Computed values

Calculations on D03-ordered triiron aluminide with PBE (remark: doubtful) yield a bulk elastic modulus of 168 GPa. When it is measured, the bulk modulus is 147 GPa (sound velocities).